Simulation summary

- Hf₃Rh₂CuGaAl₂ in Cm, No. 8, Zn_Al, 1 out of 6: HSE06 hybrid DFT (remark: doubtful: it includes the strain energy of another functional's geometry) substitution energy 0.6 eV
- LaRuZn, (101̄0)-oriented slab, slab thickness of about 12 Å, indexed in the ordered cell, La atoms nearest the surface replaced with Pr: GGA-PBEsol (remark: doubtful) density of states within about 0.2 eV of the Fermi level 1.069 states/eV per atom, largest spin moment on one atom 1.094 μB
- EuC₂ (europium dicarbide) in I4/mmm, No. 139, (100)-oriented surface, t_film = 9.5 Å: GGA-PBEsol mean distance to the nearest neighbour 1.709 Å, distance between the film's outermost nuclei 7.668 Å, shortest distance between two atoms 1.267 Å
- AsP in P21/m, sheet, 2 layers: HSE06+D3(BJ) calculated band gap 1.7 eV [experiment: bulk P0.5As0.5 (alloy, Cmce): band gap = 0.26 eV (absorption edge from polarised infrared reflection)]
- (101̄0)-oriented Ti₂AlN surface in P6₃/mmc, No. 194, t_film = 12.8 Å: HSE06 hybrid DFT density of states within about 0.2 eV of the Fermi level 0.491 states/eV per atom
- LaBiAl2O6 in Imm2: GGA-PBEsol bulk modulus 183 GPa
- U₂N₂S in P3̄m1, No. 164, V_N (q = 0), 30-atom simulation cell, with respect to the elemental phases: PET-OMat-S (machine-learned potential) formation energy 3.8 eV
- Nb₅Si₃ (pentaniobium trisilicide) in Fmmm, No. 69: GGA-PBEsol lattice constant a 9.255 Å, lattice constant b 9.266 Å, lattice constant c 11.80 Å
- AlB₂ (aluminum diboride) in P6/mmm, No. 191: r2SCAN meta-GGA lattice constant a 2.994 Å, lattice constant c 3.255 Å, density 3.194 g/cm³, mean distance to the nearest neighbour 1.944 Å, shortest distance between two atoms 1.729 Å [experiment: a = 3, c = 3.24 Å (hexagonal), density = 3.19 g/cm³ (298 K)]
- MgZn₂WN₄ in I4̄2m, No. 121: GGA-PBEsol electron effective mass 0.60 m_e
- Zr₆Co₆Li₂Ni in Immm, No. 71: PET-OMat-S (machine-learned potential) bulk modulus 118 GPa
- LiCu₃TiTe₄ in P4̄3m, No. 215, S_Te, 1 out of 16: r2SCAN meta-GGA lattice constant a 6.047 Å, mean distance from the doped site to its 5 nearest neighbours 2.360 Å, change in volume per atom -1.939 %
- PtSe in P63/mmc: SCAN density of states within about 0.4 eV of the Fermi level 0.533 states/eV per atom
- Sc₂Ir₃Rh₃B₄ in P2/m, No. 10, Pd_Rh (site 1 of 3), 1 out of 6: HSE06 hybrid DFT substitution energy 1.0 eV
- Cs2InBiI6 in R-3, (10-10) surface, 10.2 Å film: r2SCAN meta-GGA surface energy 0.1 J/m2
- Hf₂SnSe₆, Pb_Sn in a sheet, 1 out of 4: sX-LDA electron affinity 6.2 eV